Simulation summary

| formula | symmetry | system | experiment | method | remark | result |
|---|---|---|---|---|---|---|
| ScTaS4 | P2/m | sheet, 1 layer | - | r2SCAN+D3(BJ) | - | formation enthalpy -1.51 eV atom⁻¹ |
| TaIrCo$_{6}$ | P4/mmm | In-on-Ir substitution (In$_{\mathrm{Ir}}$), 1 in 4 | - | r2SCAN meta-GGA | - | unit cell dimension a 3.619 angstrom; c 7.363 angstrom; average distance from the dopant site to its 12 nearest neighbors 2.618 angstrom; ΔV$_{atom}$/V$_{atom}$ 0.766 % |
| In$_{2}$Al$_{3}$P$_{4}$Sb | Cm | neutral H interstitial defect (H$_{\mathrm{i}}$), 30-atom cell, from the pure elements | - | r2SCAN meta-GGA | - | energy of formation 2.00 eV |
| Ti2GaC MAX phase | P63/mmc | Cl substituting for C, 1 in 8 | - | vdW-DF3-opt1 | - | N(E) within ~0.4 eV of E$_{F}$ 0.444 states/eV per atom |
| Ta$_{5}$S$_{8}$ | C2/m | - | - | r2SCAN meta-GGA | - | crystallographic density D$_{x}$ 8.003 g/cm³; mean NN distance 2.447 angstrom; unit cell dimension a 11.69 angstrom; length of lattice vector b 6.973 angstrom; c 8.195 angstrom; conventional unit-cell parameter β 133.9 degrees |
| TaW$_{3}$S$_{3}$Se$_{5}$ | Cm | neutral native Ta interstitial (Ta$_{\mathrm{i}}$), 24-atom cell | - | rVV10 | doubtful: the cells may differ in a second way, such as a distortion that only some of them made, so their differences needn't come from the stated change | N(E) within ~0.4 eV of E$_{F}$ 0.306 states/eV per atom |
| Ga$_{2}$B$_{4}$As$_{3}$Sb$_{3}$ | P3m1 | - | - | PBEsol+D3(BJ) | - | computed largest energy gap near the Fermi level 0.295 eV; computed E$_{LUMO}$ − E$_{HOMO}$ 0.295 eV |
| CuInSTe | Cc | P-on-Te substitution (P$_{\mathrm{Te}}$), 1 in 8 | - | HSE06 hybrid DFT | - | substitution energy E$_{sub}$ 1.36 eV |
| ordered Ba$_{0.5}$Sr$_{0.5}$Zn | P4/mmm | neutral native Ba interstitial (Ba$_{\mathrm{i}}$), 32-atom cell | - | r2SCAN meta-GGA | - | N(E) within ~0.4 eV of E$_{F}$ 0.733 states/eV per atom |
| Nb$_{3}$MoAl$_{4}$ | I4mm | - | - | SevenNet-l3i5 (machine-learned potential) | - | arithmetic mean of the Voigt and Reuss shear moduli 45.72 GPa; isotropic Young's modulus in the Voigt–Reuss–Hill (VRH) scheme 124.2 GPa; maximum zone-centre phonon frequency ω$_{max}$ of the modelled cell 349.2 cm-1; ΔE$_{mix}$ vs. P4/nmm MoAl and P4/nmm NbAl -17.96 meV/atom; Voigt-Reuss-Hill Poisson ratio ν$_{VRH}$ 0.359; longitudinal sound velocity v$_{l}$ (polycrystalline) 5.862 km/s |
| (11$\bar{2}$0) MgIn$_{2}$As$_{2}$ surface | P6$_{3}$/mmc | 8.1 Å film | - | HSE12s | - | computed lowest direct bandgap 0.437 eV |
| AgBC$_{4}$N$_{4}$ | P$\bar{4}$3m | Ga-on-N substitution (Ga$_{\mathrm{N}}$), 1 in 16 | - | r2SCAN meta-GGA | - | unit cell dimension a 5.793 angstrom; average distance from the dopant atom to the nearest neighboring atom 1.898 angstrom; ΔV$_{atom}$/V$_{atom}$ 2.276 % |
| (10$\bar{1}$0) Ag$_{5}$Al surface | P$\bar{6}$2m | 12.8 Å film | - | HSEsol | doubtful: it includes the strain energy of another functional's geometry | surface energy 1.11 J m⁻² |
| Sr$_{3}$V$_{2}$O$_{8}$ | R$\bar{3}$m | Hf-on-vanadium substitution (Hf$_{\mathrm{V}}$), 1 in 4 | - | DFT (PBEsol) | - | total spin magnetic moment of the cell 1 μ_B; largest local magnetic moment (spin contribution) 0.225 μ_B |
| BaLa2ZnO5 | I4/mcm | - | optical gap = 4.7 eV (roughly, from a Tauc plot for an indirect gap, at an unstated temperature, by diffuse reflectance, on a powder) | HSEsol | - | computed largest energy gap near the Fermi level 4.577 eV; computed E$_{LUMO}$ − E$_{HOMO}$ 4.577 eV |
| Na$_{3}$Mg$_{2}$BiO$_{6}$ | C2/m | - | - | r2SCAN meta-GGA | - | unit cell dimension a 5.426 angstrom; length of lattice vector b 9.402 angstrom; c 5.700 angstrom |
| Au3Cu | Pm-3m | Ni substituting for Au, 1 in 24 | - | DFT (PBEsol) | - | substitution energy E$_{sub}$ 0.15 eV |
| Ba$_{2}$Au$_{4}$Ga$_{3}$Sb | P$\bar{4}$m2 | Ge-on-Sb substitution (Ge$_{\mathrm{Sb}}$), 1 in 4 | - | r2SCAN+SOC | - | N(E) within ~0.4 eV of E$_{F}$ 0.448 states/eV per atom |
| (111) RhSn$_{2}$ surface | Fm$\bar{3}$m | 10.9 Å film | bulk RhSn2 (C16, I4/mcm): band gap = 0 eV (a metal, no gap) | r2SCAN+SOC | - | computed band-gap energy 0.00 eV |
| (110) GdCuS$_{2}$ surface | P2$_{1}$/c | 9.3 Å film | - | r2SCAN meta-GGA | - | electron affinity χ 3.12 eV |
| Ta2Rh | I4/mcm | - | - | r2SCAN meta-GGA | - | formation enthalpy -0.32 eV atom⁻¹ |
| cubic perovskite SrFeO$_{3}$ | - | - | ordered moment = 2.96 μB (for Fe, at 2 K, by neutron diffraction, on a single crystal) | HSE12s | - | N(E) within ~0.4 eV of E$_{F}$ 0.085 states/eV per atom; spin polarisation in the vicinity of the Fermi level 98.42 %; largest local magnetic moment (spin contribution) 3.878 μ_B |
| MgTe | Imm2 | neutral He interstitial defect (He$_{\mathrm{i}}$), under +0.5% of biaxial strain in the (110) plane, 32-atom cell | - | DFT (PBEsol) | - | maximum atomic displacement in the host lattice 0.034 angstrom |
| ScCuAgAl$_{3}$ | P6$_{3}$/mmc | - | - | r2SCAN meta-GGA | - | crystallographic density D$_{x}$ 4.912 g/cm³; mean NN distance 2.659 angstrom; unit cell dimension a 5.278 angstrom; c 8.333 angstrom; mean bond length at the Cu site for 6-fold coordination 2.581 angstrom; mean bond length at the Ag site for 6-fold coordination 2.581 angstrom |